DFT results

r2SCAN+rVV10 predicts that rhombohedral cadmium chloride (R-3m) has a net magnetization of 0.0 Bohr magnetons per atom.

r2SCAN+rVV10 predicts that tetragonal PmCd2Sn (P4/mmm) has a mass per unit volume of 8.33 g cm⁻³, a formation energy ΔE_cp relative to the most competing phases of -19 meV per atom and a DOS at E_F of 0.31 per eV per atom.

the study of a defect (r2SCAN, against HSE06's band edges) gives interstitial N in Ca2Bi2O5 (P-1) a defect formation energy at mid-gap under the most favorable growth conditions of 3.99 eV and an interstitial formation energy at mid-gap (elemental reference) of 2.96 eV.

r2SCAN gives the tetragonal Ba2Al7Si(101) surface (P-4m2) a γ_surf of 0.8 J m⁻².

r2SCAN gives the He interstitial in monoclinic Sc6S5 (C2/m) an interstitial helium binding energy of -1.78 eV, a lattice volume expansion due to a single helium interstitial of 5.6 Å^3 and a He-induced change in net cell magnetic moment (one atom added) of 0.00 μB.

r2SCAN predicts that tetragonal Ta4Nb2W3 (I4/mmm) has a net magnetization of 0.0 Bohr magnetons per atom.

When Nb (Im-3m) is measured, the mean surface energy is 2.1 J/m² (high temperature, printed temperature unit doubtful). r2SCAN+D4 predicts that the cubic niobium(100) surface (Im-3m) has a γ_surf of 2.6 J m⁻².

r2SCAN predicts that orthorhombic SrBiO2Cl (Cmcm) has a shear modulus G of 18 GPa and a Young modulus of 48 GPa.

r2SCAN+rVV10 gives the trigonal lithium strontium orthosilicate(10-10) surface (P3121) an electron affinity at the semilocal level of -0.59 eV and a VBM depth below vacuum (semi-local functional) of 4.73 eV.

r2SCAN+rVV10 predicts that the (331) surface of Er2CuAl (Fm-3m) has a γ_surf of 1.4 J m⁻².

an optimally tuned hybrid gives chromatite (calcium chromate) a calculated energy band gap of 4.7 eV.

Experimentally, GdVO4 (I41/a) has a highest zone-centre phonon of 830 cm⁻¹ (Raman). r2SCAN predicts that GdVO4 (I41/a) (remark: without LO-TO splitting) has a highest Γ-point phonon frequency of 847 cm-1.

r2SCAN gives cubic Cu32F (P-43m) (NM calculation) a calculated energy band gap of 0.0 eV.

HSE06 predicts that orthorhombic MgZn2Se3 (Imm2) has a calculated E_g (direct) of 2.72 eV, a calculated band gap including spin-orbit coupling of 2.58 eV, a mass per unit volume of 4.48 g cm⁻³ and a formation energy ΔE_cp relative to the most competing phases of 11 meV per atom.

r2SCAN gives tetragonal YNiB4 (I4/mmm) a shear modulus G of 148 GPa and a Young modulus of 354 GPa.

r2SCAN predicts that cubic CaIn5O8 (P4332) has an E_form of -1.9 eV/atom.

the study of a molecule's splitting in DFT (r2SCAN, on a path from the gas that only a learned potential relaxed) gives the (0001) surface of Ti3AlC2 (P63/mmc) (remark: on the Ti side of (0001)) a dissociative adsorption barrier of gas-phase H2O (r2SCAN) of 0.00 eV.

r2SCAN+rVV10 predicts that rhombohedral Sr3Pt2 (R-3) has a volume of 29 Å³/atom.

G0W0 from r2SCAN, before the exciton predicts that orthorhombic calcium titanate has a calculated G0W0 band gap without excitonic effects of 4.24 eV.

r2SCAN gives the tetragonal MgInAlTe4(110) surface (I-4) (remark: may be polar) a γ_surf of 0.5 J m⁻².

r2SCAN predicts that the orthorhombic Sc4BiSe2(023) surface (Cmcm) has a workfunction of 3.1 eV.

r2SCAN+rVV10, against HSE06's band edges predicts that Tl at the Pb position in monoclinic ordered PbBr0.5Cl1.5 (C2/m) has a distance of the deepest charge transition level from the closer band edge of 1.35 eV, a position of the defect's donor level below E_CBM of 2.57 eV and a depth of the impurity acceptor level above the top of the valence band of 1.35 eV.

r2SCAN, against HSE06's band edges predicts that the Se interstitial in monoclinic Y2MoO6 has a position of the defect's donor level below E_CBM of 1.36 eV, an acceptor charge transition level referenced to the VBM of 2.33 eV and a distance of the deepest charge transition level from the closer band edge of 1.65 eV.

HSE06 predicts that trigonal Bi8HgGe7Se20 (P3m1) has a calculated energy band gap of 0.9 eV.